Computed values

PBEsol gives CoNi3Si8 [Pm-3m] a lattice parameter along the a axis of 5.367 angstrom, a calculated density of 4.937 g cm⁻³ and a mean NN distance of 2.313 angstrom.
PBEsol gives KLaRu2O6 [P4/mmm] a lattice parameter along the a axis of 3.950 angstrom, a cell parameter along the c axis of 7.640 angstrom, a calculated density of 6.635 g cm⁻³, a mean NN distance of 2.091 angstrom, a d_min(O–first shell) of 1.861 angstrom and a maximum distance from O to its first-shell neighbors of 1.993 angstrom.
PBEsol predicts that Hf2Zr2CN3 [Imm2] (+2% biaxial strain in the (010) plane) has a lattice parameter along the a axis of 4.638 angstrom, a unit-cell parameter b of 4.519 angstrom, a cell parameter along the c axis of 9.307 angstrom, a calculated density of 10.10 g cm⁻³, a mean NN distance of 2.257 angstrom and a d_min(C–first shell) of 2.250 angstrom.
Measurements on CoPt (P4/mmm) find a density of 15.5 g/cm³. PBEsol predicts that CoPt [P63/mmc] (spins alternating (0001) planes) has a lattice parameter along the a axis of 2.673 angstrom, a cell parameter along the c axis of 8.434 angstrom, a calculated density of 16.17 g cm⁻³ and a mean NN distance of 2.613 angstrom.
PBE gives ordered Hf0.5Zr0.5O2 [Cmmm] (+1% uniaxial strain along [001]) a lattice parameter along the a axis of 6.873 angstrom, a unit-cell parameter b of 6.889 angstrom, a cell parameter along the c axis of 3.277 angstrom, a calculated density of 7.142 g cm⁻³, a mean NN distance of 2.102 angstrom and a d_min(Zr–first shell) of 2.118 angstrom.
In experiments on SnS2 (α), the density is 4.5 g/cm³. PBEsol gives SnS2 [Fd-3m] a lattice parameter along the a axis of 10.34 angstrom, a calculated density of 4.390 g cm⁻³ and a mean NN distance of 2.570 angstrom.
r2SCAN gives TiSi2GeO8 [P-1] a lattice parameter along the a axis of 4.356 angstrom, a unit-cell parameter b of 5.145 angstrom, a cell parameter along the c axis of 5.154 angstrom, a calculated density of 4.784 g cm⁻³, a mean NN distance of 1.792 angstrom and a d_min(Si–first shell) of 1.750 angstrom.
As measured, MoC (P-6m2) has a = 2.898, c = 2.809 Å (γ, x-ray diffraction) and a density of 8.7 g/cm³ (γ, hexagonal). PBE gives γ-MoC [P-6m2] a lattice parameter along the a axis of 2.917 angstrom, a cell parameter along the c axis of 2.828 angstrom, a calculated density of 8.605 g cm⁻³, a mean NN distance of 2.199 angstrom, a d_min(C–first shell) of 2.199 angstrom and a maximum distance from C to its first-shell neighbors of 2.199 angstrom.
r2SCAN predicts that Ge11C [P3m1] (-0.8% biaxial strain in the (0001) plane) has a lattice parameter along the a axis of 3.877 angstrom, a cell parameter along the c axis of 19.19 angstrom, a calculated density of 5.391 g cm⁻³, a mean NN distance of 2.327 angstrom, a d_min(C–first shell) of 1.989 angstrom and a maximum distance from C to its first-shell neighbors of 1.989 angstrom.
r²SCAN+rVV10 predicts that B4N3P [Amm2] has a lattice parameter along the a axis of 2.670 angstrom, a unit-cell parameter b of 13.41 angstrom, a cell parameter along the c axis of 9.413 angstrom, a calculated density of 2.291 g cm⁻³ and a mean NN distance of 1.524 angstrom.
PBEsol gives ordered HgS0.5Te0.5 [P4/nmm] (at 3 GPa) a lattice parameter along the a axis of 4.054 angstrom, a cell parameter along the c axis of 11.27 angstrom, a calculated density of 10.05 g cm⁻³, a mean NN distance of 2.663 angstrom and a smallest separation between any mercury atom and another atom of 2.520 angstrom.
Experimentally, MoO3 (Pnma) has a = 13.86, b = 3.697, c = 3.962 Å (diffraction, on the paper's own axes) and a density of 4.6 g/cm³ (orthorhombic). rev-vdW-DF2 predicts that alpha-MoO3 [Pnma] has a lattice parameter along the a axis of 14.14 angstrom, a unit-cell parameter b of 3.703 angstrom, a cell parameter along the c axis of 3.903 angstrom, a calculated density of 4.680 g cm⁻³, a mean NN distance of 1.770 angstrom and a d_min(Mo–first shell) of 1.684 angstrom.
PBEsol gives SnPb2S3 [Immm] (+3% biaxial strain in the (001) plane) a lattice parameter along the a axis of 4.256 angstrom, a unit-cell parameter b of 6.025 angstrom, a cell parameter along the c axis of 12.13 angstrom, a calculated density of 6.716 g cm⁻³, a mean NN distance of 2.919 angstrom and a d_min(Pb–first shell) of 2.942 angstrom.
PBE+U gives LiNi2O2F [P4/nmm] a lattice parameter along the a axis of 2.954 angstrom and a cell parameter along the c axis of 12.52 angstrom.
PBE+U gives EuClI [Pnma] a lattice parameter along the a axis of 8.316 angstrom, a unit-cell parameter b of 4.741 angstrom and a cell parameter along the c axis of 9.578 angstrom.
r²SCAN+rVV10 predicts that ordered Sn0.5Ge0.5S0.25Se0.75 [Pm] (at 3 GPa) has a lattice parameter along the a axis of 4.359 angstrom, a unit-cell parameter b of 3.887 angstrom, a cell parameter along the c axis of 10.86 angstrom, a calculated density of 5.882 g cm⁻³, a mean NN distance of 2.570 angstrom and a d_min(Sn–first shell) of 2.586 angstrom.
LDA predicts that ordered Tm2Cd0.5Hg0.5S4 [F-43m] has a lattice parameter along the a axis of 10.94 angstrom, a calculated density of 6.323 g cm⁻³ and a mean NN distance of 2.551 angstrom.
PBEsol predicts that YSc3InN5 [Cm] (+2% biaxial strain in the (010) plane) has a lattice parameter along the a axis of 10.90 angstrom, a unit-cell parameter b of 3.224 angstrom, a cell parameter along the c axis of 8.122 angstrom, a calculated density of 5.435 g cm⁻³, a mean NN distance of 2.248 angstrom and a d_min(N–first shell) of 2.206 angstrom.
PBE gives Mn3CuZn4 [Im-3m] a lattice parameter along the a axis of 6.021 angstrom, a calculated density of 7.455 g cm⁻³ and a mean NN distance of 2.607 angstrom.
When unstrained AcH2 (CaF2 type, Fm-3m) is measured, a = 5.67 Å (hydrogen content uncertain, AcH2+x, X-ray diffraction). When unstrained AcH2 (fcc, Fm-3m) is measured, the density is 8.35 g/cm³. r2SCAN predicts that AcH2 [Fm-3m] (-0.75% uniaxial strain along [111]) has a lattice parameter along the a axis of 5.909 angstrom, a calculated density of 7.373 g cm⁻³, a mean NN distance of 2.553 angstrom, a d_min(Ac–first shell) of 2.553 angstrom, a maximum distance from Ac to its first-shell neighbors of 2.561 angstrom and a strain averaged over the two transverse directions of 0.125 %.
PBE gives Ta4WC5 [R-3m] (+0.75% biaxial strain in the (0001) plane) a lattice parameter along the a axis of 3.178 angstrom, a cell parameter along the c axis of 38.34 angstrom, a calculated density of 14.38 g cm⁻³, a mean NN distance of 2.231 angstrom, a d_min(C–first shell) of 2.213 angstrom and a maximum distance from C to its first-shell neighbors of 2.250 angstrom.
PBE predicts that ordered PbSe0.5Te0.5 [P4/mmm] (+1.5% uniaxial strain along [110]) has a lattice parameter along the a axis of 4.564 angstrom, a cell parameter along the c axis of 6.401 angstrom, a calculated density of 7.736 g cm⁻³, a mean NN distance of 3.200 angstrom, a d_min(Se–first shell) of 3.200 angstrom and a maximum distance from Se to its first-shell neighbors of 3.253 angstrom.
PBEsol predicts that ordered Zr0.75Ti0.25N [R-3m] has a lattice parameter along the a axis of 3.165 angstrom, a cell parameter along the c axis of 30.95 angstrom, a calculated density of 7.006 g cm⁻³, a mean NN distance of 2.225 angstrom, a d_min(Zr–first shell) of 2.256 angstrom and a maximum distance from Zr to its first-shell neighbors of 2.265 angstrom.
PBEsol predicts that an ultrathin sheet of Ga2SbAsSe3Te3 has a lattice parameter along the a axis of 4.040 angstrom, a unit-cell parameter b of 6.872 angstrom, a mean NN distance of 2.543 angstrom and a height difference Δz between the highest and lowest atoms of 7.009 angstrom.
In the lab, HfO2 (phase not stated) shows a density of 10.108 g/cm³ (X-ray diffraction). PBEsol gives o-HfO2 [Pca21] a lattice parameter along the a axis of 5.231 angstrom, a unit-cell parameter b of 5.026 angstrom, a cell parameter along the c axis of 5.046 angstrom, a calculated density of 10.54 g cm⁻³, a mean NN distance of 2.068 angstrom and a smallest separation between any hafnium atom and another atom of 2.040 angstrom.
PBE+U predicts that V2Bi2Ga2O9 [Pbam] has a lattice parameter along the a axis of 8.199 angstrom, a unit-cell parameter b of 8.520 angstrom and a cell parameter along the c axis of 6.057 angstrom.
PBE+D3(BJ) predicts that PbGeCS [P3m1] has a lattice parameter along the a axis of 3.396 angstrom, a cell parameter along the c axis of 8.026 angstrom, a calculated density of 6.709 g cm⁻³, a mean NN distance of 2.296 angstrom, a d_min(Pb–first shell) of 2.643 angstrom and a maximum distance from Pb to its first-shell neighbors of 2.643 angstrom.
PBEsol gives AuCuSn2 [P-3m1] (+3% biaxial strain in the (0001) plane) a lattice parameter along the a axis of 4.352 angstrom, a cell parameter along the c axis of 15.56 angstrom, a calculated density of 9.721 g cm⁻³, a mean NN distance of 2.671 angstrom, a d_min(Au–first shell) of 2.575 angstrom and a maximum distance from Au to its first-shell neighbors of 2.879 angstrom.
PBE gives HoMn4Al8 [I4/mmm] a lattice parameter along the a axis of 8.822 angstrom and a cell parameter along the c axis of 5.025 angstrom.
PBE predicts that W6ZnSiSe6 [P-6] (at 3 GPa) has a lattice parameter along the a axis of 8.050 angstrom, a cell parameter along the c axis of 4.583 angstrom, a calculated density of 10.79 g cm⁻³, a mean NN distance of 2.649 angstrom, a d_min(Zn–first shell) of 2.987 angstrom and a maximum distance from Zn to its first-shell neighbors of 3.253 angstrom.
As measured, unstrained WSi2 (MoSi2 type (C11b), I4/mmm) has a density of 9.75 g/cm³ (X-ray density). As measured, unstrained WSi2 (body-centered tetragonal, I4/mmm) has a = 3.22, c = 7.87 Å (X-ray diffraction). PBE gives tetragonal WSi2 (-2% biaxial strain in the (001) plane) a lattice parameter along the a axis of 3.164 angstrom, a cell parameter along the c axis of 7.927 angstrom, a calculated density of 10.05 g cm⁻³, a mean NN distance of 2.595 angstrom, a d_min(W–first shell) of 2.595 angstrom and a maximum distance from W to its first-shell neighbors of 2.648 angstrom.
PBE+D3(BJ) predicts that MoAsI [Pnma] (at 4 GPa) has a lattice parameter along the a axis of 6.226 angstrom, a unit-cell parameter b of 3.360 angstrom, a cell parameter along the c axis of 12.02 angstrom, a calculated density of 7.864 g cm⁻³, a mean NN distance of 2.609 angstrom and a d_min(Mo–first shell) of 2.561 angstrom.